KI (potassium iodide), two-dimensional crystal, in the unit cell of TlI by LDA => calculated band gap 4.01 eV
trigonal GePbC (P3m1) by GGA-PBE (remark: doubtful: it includes the strain energy of another functional's geometry) => energy of formation 0.92 eV per atom
MnFeNi6 (P4/mmm) by LDA => volume 10.3 Å³ per atom
Sn2GeSeTe2 (P-3m1) by optB88-vdW => shear modulus (Hill average) 29.74 GPa, Young's modulus (Hill average) 72.49 GPa, elastic constant C11 80.36 GPa, elastic constant C12 18.30 GPa, elastic constant C13 30.19 GPa
BaCaCr2O6 (P4/mmm), -2% biaxial strain in the (001) plane by GGA-PBEsol (remark: not the ground state; doubtful) => net moment 0.38 μB per atom
orthorhombic ordered Sn$_{0.5}$Ge$_{0.5}$Pb$_3$ (Amm2) by GGA-PBE (remark: doubtful) => density of states within about 0.2 eV of the Fermi level 0.480 states/eV per atom
rhombohedral ordered In$_{0.5}$Sc$_{0.25}$Al$_{0.25}$N (R3m), -0.5% biaxial strain parallel to (0001) by GGA-PBEsol => energy relative to the unstrained cell 0.895 meV/atom, mean in-plane stress, positive in tension -2.360 GPa
GeSiO4 (Cc), +1.6% biaxial strain in the (001) plane by MACE-MPA-0 (machine-learned potential) => energy relative to the unstrained cell 1.847 meV/atom, mean in-plane stress, positive in tension 1.115 GPa
monoclinic Sn$_3$S$_4$Se$_2$ (C2/m), ordered C2/m structure with 50% unlike-atom pairs by PBE+D3(BJ) => energy relative to the C2/m order with 39% unlike pairs -1.025 meV/atom
trigonal PbGe$_2$SnTe$_5$ (P3m1), -1% biaxial strain parallel to (0001) by rev-vdW-DF2 => energy relative to the unstrained cell 1.005 meV/atom, mean in-plane stress, positive in tension -0.522 GPa
monoclinic InGa$_5$P$_3$As$_3$ (Pm), uniaxially strained by -4.5% along [100] by GGA-PBEsol => volume 21.7 Å³ per atom
tetragonal tin monophosphide, -2% biaxial strain parallel to (001) by r²SCAN => density of states within about 0.2 eV of the Fermi level 0.226 states/eV per atom, mean Fermi velocity 14.44 10⁵ m/s
tetragonal TaWC$_2$ (P4/mmm), in the unit cell of TaNbC$_2$ by LDA => density of states within about 0.2 eV of the Fermi level 0.430 states/eV per atom, mean Fermi velocity 7.804 10⁵ m/s
tetrataenite (NiFe), input structure: Cmmm, No. 65 by r²SCAN => net moment 1.76 μB per atom [observed: NiFe (alloy, Fm-3m): saturation moment per atom 1.64 μB (magnetic induction)]
AgLiS (Cmcm) by LDA => bulk modulus 25 GPa
monoclinic ordered In$_{0.5}$Ga$_{0.5}$N (Cm), -2.25% biaxial strain parallel to (010) by GGA-PBEsol => longest distance from N to its first shell of neighbours 2.169 Å, strain normal to the (010) plane 1.955 %
tetragonal Mn$_2$CoFe (P4/mmm) by r²SCAN (remark: doubtful) => volume 11.9 Å³ per atom
rhombohedral Ru$_6$GeAs (R$\bar{3}$m) by PET-OMat-S (machine-learned potential) => lowest optical phonon at the zone centre (negative if imaginary) 43.17 cm⁻¹
Ni2GeSi (Pmn21) by SevenNet-0 (machine-learned potential) => energy of formation -0.40 eV per atom
orthorhombic SnPbO$_3$ (Amm2) by LDA => longest distance from O to its first shell of neighbours 2.082 Å
cubic double perovskite Sr$_2$ZnMoO$_6$, +2.25% (110) biaxial strain, out-of-plane dimension fixed by PBE0@PBE => calculated band gap 4.70 eV [observed: unstrained Sr2ZnMoO6 (I4/m): band gap 2.7 eV (powder, diffuse reflectance)]
tetragonal KLiZnS$_2$ (I$\bar{4}$m2) by HSE06@PBE => calculated smallest direct gap 3.738 eV
monoclinic ZrPtS$_2$Se$_2$ (Pm) by GFN1-xTB (tight binding) (remark: doubtful: it relaxed to a cell whose proportions differ from the given one's by over 8%) => calculated smallest direct gap 0.504 eV
Sr2HfTiO6 (Pmm2) by GGA-PBEsol => lattice constant a 4.011 Å, lattice constant b 7.932 Å, lattice constant c 4.058 Å, density 6.400 g/cm³, mean distance to the nearest neighbour 2.087 Å, shortest distance from Ti to its first shell of neighbours 1.838 Å
tetragonal ordered SnS$_{0.5}$Se$_{0.5}$ (P4/mmm), in the unit cell of Cd$_2$SSe by PET-OMat-S (machine-learned potential) => lowest optical phonon at the zone centre (negative if imaginary) 43.72 cm⁻¹
rhombohedral ordered Sn$_{0.2}$Ge$_{0.8}$Se$_{0.6}$Te$_{0.4}$ (R3m) by GGA-PBEsol => calculated smallest direct gap 0.298 eV
tetragonal AlSb (aluminum antimonide) (P4/nmm) by LDA (remark: doubtful) => density of states within about 0.2 eV of the Fermi level 0.552 states/eV per atom, mean Fermi velocity 8.281 10⁵ m/s
monoclinic PbTe$_3$S (Cm) by rev-vdW-DF2 => density 6.521 g/cm³, mean distance to the nearest neighbour 2.859 Å, lattice constant a 12.21 Å, lattice constant b 4.180 Å, lattice constant c 13.10 Å, β of the conventional cell 108.5 °
tetragonal InBP$_2$ (P$\bar{4}$m2) by GGA-PBE => bulk modulus 93 GPa
tetragonal ordered Ge$_{0.125}$Si$_{0.875}$ (I$\bar{4}$2m), -1.5% biaxial strain parallel to (001) by revPBE => calculated band gap 0.43 eV
orthorhombic Ca$_2$Zn$_3$O$_5$ (Immm) by GGA-PBE => longest distance from O to its first shell of neighbours 2.121 Å
alpha-molybdenum trioxide by SCAN => calculated band gap 2.03 eV [observed: band gap 3.2 eV (orthorhombic alpha-MoO3)]